DFT results

[EDIP (force field)] hexagonal diamond Si (P63/mmc), +1.5% biaxial strain in the (0001) plane: minimum optical phonon frequency ω_min at the Γ point (imaginary modes negative) = 184.2 1/cm
[Buckingham (force field)] TiO2 (Fd-3m), +2.4% biaxial strain in the (001) plane: average volume per atom = 25.6 A^3/atom; vs observed: unstrained TiO2 (P42/mnm): volume = 10.41 Å³/atom (diffraction)
[PBE+D3(BJ)] In2TeSe (No. 160), (0001) biaxial strain, ε = -4.5%: direction-averaged hole mass m_h (harmonic mean) = 0.273 m₀, strain energy per atom = 29.99 meV per atom, average in-plane stress (tensile positive) = -3.554 GPa
[PBE] AgCu2Ni (F-43m), on the lattice of AgCu2Al: magnetization M = 0.00 Bohr magnetons per atom
[PET-MAD-S 1.6 (machine-learned potential)] Hg2SSe (No. 156), (0001) biaxial strain, ε = -1.2%: average volume per atom = 27.6 A^3/atom
[LDA] La3Ti2N3O4 (No. 119): average volume per atom = 12.8 A^3/atom
[r2SCAN] Mg2SnGeO6 (No. 146): theoretical band gap E_g = 3.89 eV
[WC] Zn2PBr (No. 187): theoretical band gap E_g = 0.00 eV
[PBEsol] barium lead titanium oxide (BaPbTi2O6) (No. 38): average volume per atom = 12.7 A^3/atom
[MACE-MPA-0 (machine-learned potential)] Al5P3N2 (R3m) (remark: without LO-TO splitting): maximum zone-center phonon frequency (no LO-TO splitting) = 704 1/cm
[PBEsol] NaMg14V (P-6m2), +0.8% biaxial strain in the (0001) plane: unit-cell edge length a = 6.389 Å, unit cell dimension c = 10.20 Å, density = 1.907 g/cc, nearest-neighbor distance averaged over all atoms = 3.081 Å, smallest first-neighbour distance of magnesium = 3.034 Å, longest Mg–X distance (X = first-shell neighbor) = 3.248 Å
[PBE] CrRuCN (No. 160): average volume per atom = 9.7 A^3/atom
[r2SCAN] AlB2-type TiB2 (No. 191): average volume per atom = 8.5 A^3/atom; vs observed: volume = 8.59 Å³/atom (diffraction)
[MACE-MPA-0 (machine-learned potential)] aluminum bismuth iron oxide (AlBiFe2O6) (No. 146): Hill shear modulus = 60.10 GPa, VRH-averaged elastic modulus E = 159.7 GPa, C11 = 262.0 GPa, C12 = 128.8 GPa, C13 = 99.55 GPa, C33 = 225.0 GPa
[PBE] Sn7Ge3Si2 (No. 156), -0.8% uniaxial strain parallel to [1-100]: average volume per atom = 30.4 A^3/atom
[LDA] sodium silver selenide (NaAgSe) (No. 129), (001) biaxial strain, ε = +0.75%: average volume per atom = 20.3 A^3/atom